First-principles data

crystal; space group; system; method; remark; result; experiment
TaMnCoAl; F-43m; -; DFT (PBE); -; "lattice parameter a 5.949 Å; crystal density 10.15 g/cc; average nearest-neighbour interatomic distance 2.576 Å; distance from cobalt to the closest atom in its first coordination shell 2.576 Å; d_max from Co to its first coordination shell 2.576 Å"; -
BaSiO2S; P4/mmm; at 10 GPa; DFT (PBE); -; "lattice parameter a 3.923 Å; lattice parameter c 4.410 Å; crystal density 5.616 g/cc; average nearest-neighbour interatomic distance 2.172 Å; mean distance d_avg of the 4 nearest atoms from the Si site 1.961 Å"; -
InGa6As7; R3m; -; DFT (PBEsol); -; "lattice parameter a 4.046 Å; lattice parameter c 69.50 Å; crystal density 5.348 g/cc; average nearest-neighbour interatomic distance 2.460 Å; distance from arsenic to the closest atom in its first coordination shell 2.440 Å; d_max from As to its first coordination shell 2.626 Å"; -
Ge3Si; P3m1; -; DFT (PBE); -; "lattice parameter a 4.005 Å; lattice parameter c 6.610 Å; crystal density 4.449 g/cc; average nearest-neighbour interatomic distance 2.451 Å"; -
V5Hg3B; P63/mcm; -; DFT (PBE); -; "lattice parameter a 8.169 Å; lattice parameter c 4.841 Å"; -
LiCo2O4; P2/m; +1.5% uniaxial strain along [010]; DFT (PBE); -; "lattice parameter a 4.842 Å; cell length b 2.872 Å; lattice parameter c 5.106 Å; crystal density 4.674 g/cc; average nearest-neighbour interatomic distance 1.928 Å; distance from oxygen to the closest atom in its first coordination shell 1.888 Å"; LiCo2O4 (P2/m): a = 4.865, b = 2.809, c = 5.063 Å (powder, diffraction, on the paper's own axes)
TaWMo2Si8; I-4m2; (001)-plane biaxial strain: +2%; DFT (PBE); -; "lattice parameter a 4.668 Å; lattice parameter c 15.81 Å; crystal density 7.534 g/cc; average nearest-neighbour interatomic distance 2.623 Å; distance from molybdenum to the closest atom in its first coordination shell 2.631 Å; d_max from Mo to its first coordination shell 2.682 Å"; -
CuCo7; P4/mmm; (001)-plane biaxial strain: -1%; DFT (PBE); -; "lattice parameter a 2.467 Å; lattice parameter c 14.36 Å; crystal density 9.044 g/cc; average nearest-neighbour interatomic distance 2.465 Å; distance from cobalt to the closest atom in its first coordination shell 2.464 Å; d_max from Co to its first coordination shell 2.572 Å"; -
WMo2ReS8; P3m1; (0001)-plane biaxial strain: +0.5%; PBE+D3(BJ); -; "lattice parameter a 3.164 Å; lattice parameter c 23.95 Å; crystal density 6.542 g/cc; average nearest-neighbour interatomic distance 2.402 Å; distance from tungsten to the closest atom in its first coordination shell 2.410 Å; d_max from W to its first coordination shell 2.411 Å"; -
Ca2CoGe2O7; P-421m; -; PBE+U; -; "lattice parameter a 8.055 Å; lattice parameter c 5.228 Å"; -
Sr2ZrRuO6; I4/m; -3% biaxial strain in the (001) plane; r2SCAN meta-GGA; -; "lattice parameter a 5.497 Å; lattice parameter c 8.291 Å; crystal density 6.145 g/cc; average nearest-neighbour interatomic distance 2.096 Å; distance from zirconium to the closest atom in its first coordination shell 2.031 Å; d_max from Zr to its first coordination shell 2.115 Å"; -
manganese diboride (MnB2); P6/mmm; (11-20)-plane biaxial strain: -2.4%; DFT (PBE); not the ground state; "lattice parameter a 2.939 Å; lattice parameter c 2.862 Å; crystal density 5.835 g/cc; average nearest-neighbour interatomic distance 1.864 Å; distance from manganese to the closest atom in its first coordination shell 2.203 Å; d_max from Mn to its first coordination shell 2.246 Å"; "unstrained MnB2 (P6/mmm): a = 3.006, c = 3.038 Å (powder, 300 K, X-ray diffraction); unstrained MnB2 (hexagonal, P6/mmm): density = 5.3 g/cm³ (298 K)"